DFT results

| Formula | Symmetry | Case | Functional | Remark | Result | lab value |
|---|---|---|---|---|---|---|
| CaCdF$_{4}$ | Cmmm, no. 65 | - | DFT-PBEsol | - | cell volume per atom 15.4 A^3/atom | - |
| AlGaScN$_{3}$ | I4mm, no. 107 | - | PET-MAD-S 1.6+D3(BJ) (machine-learned potential) | - | lowest zone-centre optic mode frequency (negative when imaginary) 153.0 cm-1 | - |
| In$_{4}$BaGe$_{3}$ | P4/mmm, no. 123 | - | DFT-PBE | - | enthalpy of formation -0.12 eV atom⁻¹ | - |
| FeI$_{2}$ | - | sheet, +2% uniaxial strain along a shortest lattice vector, other dimensions held | DFT-PBEsol | - | mean nearest-neighbour (NN) spacing 2.763 Å; out-of-plane distance between the outermost atoms 3.179 Å; minimum distance from Fe to its nearest neighbors 2.763 Å; longest Fe–neighbour distance in the first coordination sphere 2.783 Å | - |
| Ta$_{3}$WSe$_{4}$Te$_{4}$ | P3m1, no. 156 | - | DFT (LDA) | doubtful | average DOS within approximately ±0.4 eV of the Fermi level 0.604 states/eV per atom | - |
| Sn$_{4}$S$_{7}$Te | P3m1, no. 156 | - | PBE+D3(BJ) | - | cell volume per atom 23.5 A^3/atom | - |
| LiFePO4 | Pnma | +1.5% uniaxial strain along [100] | DFT-PBEsol | not the ground state | longest P–neighbour distance in the first coordination sphere 1.570 Å; average lateral strain -0.395 % | - |
| TaRuO$_{4}$ | Cmmm, no. 65 | - | SevenNet-l3i5 (machine-learned potential) | - | cell volume per atom 11.4 A^3/atom | - |
| AlGa$_{2}$InAs$_{4}$ | P-4m2, no. 115 | - | GW (G0W0@PBE) | - | computed energy gap 1.13 eV | - |
| Fe$_{2}$CoO$_{4}$ | Fd-3m, no. 227 | +1% biaxial strain in the (001) plane | DFT-PBEsol | - | magnetic moment 0.71 Bohr magnetons per atom | unstrained Fe2CoO4 (cubic spinel, Fd-3m): saturation moment per atom = 0.5635 μB (5 K, magnetometry) |
| FeMnC$_{2}$O$_{6}$ | R-3, no. 148 | - | PET-OMat-S (machine-learned potential) | - | B$_{0}$ 101 GPa | - |
| Ni$_{2}$Pt$_{2}$GeSi$_{3}$ | Pm, no. 6 | -2% biaxial strain in the (100) plane | DFT-PBE | - | longest Pt–neighbour distance in the first coordination sphere 2.975 Å; strain component in the direction normal to (100) 2.124 % | - |